Simulation summary

We ran DFT (LDA) on a nanosheet of CoCrS2Br2 in Pmm2 (2 layers) and found that its cleavage energy is 0.24 J/m². Measurements on bulk HfO2 (phase not stated) find a band gap of 5.8 eV (approximate value). We ran PBE+D3(BJ) on a nanosheet of HfO2 in P-3m1 (3 layers) and found that its calculated band gap is 4.68 eV. When the (100) surface of WMo2 in Fmmm (4.7 Å film) is calculated with DFT-PBEsol, the density of states within about 0.2 eV of the Fermi level is 1.493 states/eV per atom. We ran PET-OMat-S (machine-learned potential) on Sn substituting for Al in wurtzite AlAs in P63mc (1 in 24) and found that its substitution energy is 1.22 eV. When Sn3PbSe4 in Pm-3m is calculated with DFT-PBEsol (remark: doubtful: the result may have an error that comes from the set-up or the analysis), the shear modulus (Hill average) is 30.69 GPa, the Young's modulus (Hill average) is 78.17 GPa, the Poisson's ratio (Hill average) is 0.273, the longitudinal speed of sound in a polycrystal is 3.796 km/s, the transverse speed of sound in a polycrystal is 2.120 km/s and the elastic Debye temperature is 235.0 K. We ran DFT-PBEsol on the CoF2 (001) surface in P4_2/mnm (6.4 Å film) and found that its mean distance to the nearest neighbour is 1.919 Å, its distance between the film's outermost nuclei is 4.791 Å and its shortest distance between two atoms is 1.870 Å. In the lab, SiO2 (amorphous) shows an electron affinity of 0.9 eV (298 K). We ran PBEsol+D3 on the α-quartz SiO2 (0001) surface in P3_221 (10.9 Å film) and found that its electron affinity is 4.62 eV. We ran PBE+D3(BJ) on the GaAl2PAs2 (010) surface in Imm2 (6.0 Å film) and found that its electron affinity is 4.89 eV. When the Ru3Ga (0001) surface in P6_3/mmc (10.8 Å film) is calculated with optB88-vdW, the work function is 5.01 eV. We ran DFT-PBE on the hcp Hf (10-10) surface in P6_3/mmc (8.3 Å film) and found that its mean distance to the nearest neighbour is 3.075 Å, its distance between the film's outermost nuclei is 6.237 Å and its shortest distance between two atoms is 3.073 Å. We ran SCAN on a neutral missing Nb atom (v_Nb) in Cu3NbSe2S2 in Cmm2 (32-atom cell) and found that its net spin moment of the cell is 1 μB and its largest spin moment on one atom is 0.155 μB. When S-site Se (Se_S) (site 5 of 6) in WMoS3Te in P3m1 (1 in 18) is calculated with PET-MAD-S 1.6+D3(BJ) (machine-learned potential), the substitution energy is 0.41 eV. When a neutral Be vacancy in BeTiB in P-6m2 (24-atom cell) is calculated with DFT-PBE, the density of states within about 0.4 eV of the Fermi level is 0.514 states/eV per atom. When rock-salt LaP in Fm-3m is calculated with WC (remark: doubtful), the density of states within about 0.2 eV of the Fermi level is 0.105 states/eV per atom. Experimentally, CuI (F-43m) has a volume of 29.08 Å³/atom (diffraction). We ran PBE+D3(BJ) on CuI in P3m1 and found that its volume is 25.5 Å³ per atom. We ran DFT-PBE on the In2GaAsSb2 (010) surface in Imm2 (13.5 Å film) and found that its mean distance to the nearest neighbour is 2.668 Å, its distance between the film's outermost nuclei is 11.64 Å and its shortest distance between two atoms is 2.615 Å. We ran DFT (LDA) on S-site Te (Te_S) in a sheet of GeS (1 in 16) and found that its electron affinity is 3.54 eV. We ran DFT-PBE on the Ni5Li4Ga (110) surface in P4/m (13.2 Å film) and found that its work function is 3.37 eV. When TiNbSi4 in Pmma is calculated with DFT-r2SCAN, the density of states within about 0.4 eV of the Fermi level is 0.319 states/eV per atom. As measured, SnSe (orthorhombic (GeS-type, Pnma)) has an ionisation energy of 4.92 eV ((100) face, XPS secondary cut-off). We ran HSE06@PBE on a sheet of α-SnSe in Pnma (2 layers) and found that its ionization potential is 4.65 eV. We ran DFT-PBEsol on a neutral missing Te atom (v_Te) (next to 3 Sb) in ScGe2SbTe5 in P3m1 (36-atom cell, from the pure elements) (remark: doubtful: it includes the strain energy of another functional's geometry) and found that its formation energy is 1.62 eV. We ran DFT-PBEsol on the PdNi (11-20) surface in R-3m (4.0 Å film) and found that its net magnetic moment is 0.58 μB per atom. When Ga2AsSb in P3m1 is calculated with PET-OMAD-S (machine-learned potential), the volume is 25.6 Å³ per atom. We ran DFT-PBE on a neutral Ru-on-Mo antisite in MoRuP in P31m (27-atom cell, from the pure elements) and found that its formation energy is -0.02 eV.